Computed values

* ZrSn2Se6 in C2/m, No. 12: rev-vdW-DF2 volume 26.7 Å³/atom
* cubic GeSe: LC-ωPBE (remark: doubtful: the cell's symmetry or starting geometry may have kept it from a lower structure) volume 21.7 Å³/atom; vs observed: GeSe (Pnma): volume = 22.57 Å³/atom (diffraction)
* ordered Cd0.5Zn0.5SnAs2 in I-4, No. 82: hybrid DFT (HSE06) volume 26.9 Å³/atom
* ordered Sn0.5Ge0.5Se0.5Te0.5 in Pmc21, No. 26: SCAN+rVV10 volume 27.9 Å³/atom
* TiPd in P4/nmm: GAM (remark: doubtful: it relaxed to a cell whose proportions differ from the given one's by over 8%) volume 16.3 Å³/atom; vs observed: TiPd (Pm-3m): volume = 16.08 Å³/atom (diffraction)
* Pd2Cu in I4/mmm, No. 139: DFT (r2SCAN) volume 13.8 Å³/atom
* In5GaAs3Sb3 in P3m1, No. 156: PET-MAD-S 1.6 (machine-learned potential) volume 30.7 Å³/atom
* HgCd2Se3 in Cc, No. 9: DFT (LDA) volume 28.1 Å³/atom
* In2Al2NP3 in Pmm2, -1.5% uniaxial strain along [010]: DFT-PBEsol volume 19.7 Å³/atom
* Zr2TiN3 in Immm, No. 71: SOGGA volume 11.0 Å³/atom
* Zr2AuAs4 in P-4m2: hybrid DFT (HSE06) volume 19.4 Å³/atom
* La3MnN in P4/mmm, No. 123: DFT-PBEsol volume 22.7 Å³/atom